Calculated properties

EAM (force field) run on B2 MgAg in Pm-3m, no. 221, under uniaxial strain of +1.5% in the [110] direction finished: volume = 19.7 Å³ per atom [observed: unstrained MgAg (Pm-3m): volume = 18.00 Å³/atom (diffraction)]